Computed values

Within r2SCAN+SOC, neutral V_Ti (site 1 of 2) in orthorhombic Ti3NTe (Cmcm, No. 63) (30-site supercell, all Δμ = 0 relative to the elemental phases) (remark: doubtful: it includes the strain energy of another functional's geometry) is found to have a defect formation enthalpy ΔH_f of 2.17 eV.
Within TM, S_Te (site 1 of 3) in a sheet of MoWSeTe3 (site fraction 1/18) (remark: doubtful) is found to have a conduction band minimum below the vacuum level of 3.92 eV.
tetragonal Sn6Ni4Ca (I-42m, No. 121) was studied in GGA-PBEsol (remark: without LO-TO splitting), where its highest-frequency Γ mode without LO–TO splitting equals 239 1/cm.
Within MS1, Al_Mg (11-fold site) in rhombohedral CuAg2Mg4 (R-3m, No. 166) (site fraction 1/16) (remark: doubtful: it includes the strain energy of another functional's geometry) is found to have a ΔE_sub of -0.02 eV.
Neutral Ag_Pt in cubic AgPtMo6 (Pm-3, No. 200) (32-site supercell, all Δμ = 0 relative to the elemental phases) was studied in PET-OMat-S (machine-learned potential), where its defect formation enthalpy ΔH_f equals 2.27 eV.
Within SOGGA, a neutral Sb-on-Cu antisite in Ti5CuSb2 (C2/c) (32-atom cell) is found to have a density of electronic states g(E) within roughly 0.4 eV on either side of the Fermi level of 1.068 states/eV per atom.
orthorhombic CdCu2SiTe4 (Aem2, No. 39) was studied in GGA-PBEsol, where its density of electronic states g(E) within roughly 0.4 eV on either side of the Fermi level equals 0.258 states/eV per atom.
Within vdW-DF2, the (110) surface of BaPdZnSb2 (P4/nmm) (4.8 Å film) is found to have a work function φ of 3.27 eV.
The (10-11) surface of Mn3Fe (P63/mmc) (11.5 Å film) was studied in HSE, where its density of electronic states g(E) within roughly 0.2 eV on either side of the Fermi level equals 0.787 states/eV per atom.
Within r2SCAN+SOC, A15 Nb3Te is found to have a density of electronic states g(E) within roughly 0.4 eV on either side of the Fermi level of 0.497 states/eV per atom.
Within r²SCAN, scheelite VHoO4 is found to have a volume per atom of 11.7 Å³/atom. Experimentally, VHoO4 (I41/amd) has a volume of 13.30 Å³/atom (diffraction).
Within GGA-PBEsol, Fe_Al in tetragonal AlInZr2 (I4/mmm, No. 139) (site fraction 1/8) (remark: doubtful) is found to have a net magnetic moment of the simulation cell (spin only) of 1.489 μ_B.
Sc6Zn6SnSi2 (C2/m) was studied in LDA, where its volume per atom equals 16.7 Å³/atom.
Neutral V_Se in monoclinic La4As3Se (P2/c, No. 13) (32-site supercell, all Δμ = 0 relative to the elemental phases) was studied in r²SCAN, where its defect formation enthalpy ΔH_f equals 5.25 eV.
Within r²SCAN, hexagonal GaNi2V (P63/mmc, No. 194) is found to have a density of electronic states g(E) within roughly 0.4 eV on either side of the Fermi level of 0.732 states/eV per atom.
the tetragonal Zn4Ni5Ir(101) surface (P4/mmm, No. 123) (film thickness 5.2 Å) was studied in r²SCAN (remark: doubtful: the cells may differ in a second way, such as a distortion that only some of them made, so their differences needn't come from the stated change), where its density of electronic states g(E) within roughly 0.2 eV on either side of the Fermi level equals 0.880 states/eV per atom.